Q: What does DFT-HSE06 give for cubic Fr₂MoAgI₆ [Fm3̄m, #225]?
A: The atomic volume is 41.1 A^3/atom.

In the lab, IrPb (P63/mmc) shows a volume of 19.21 Å³/atom (diffraction).
Task: estimate the PET-OMAD-S (machine-learned potential) result for hexagonal IrPb [P6₃/mmc, #194].
Answer: atomic volume 20.8 A^3/atom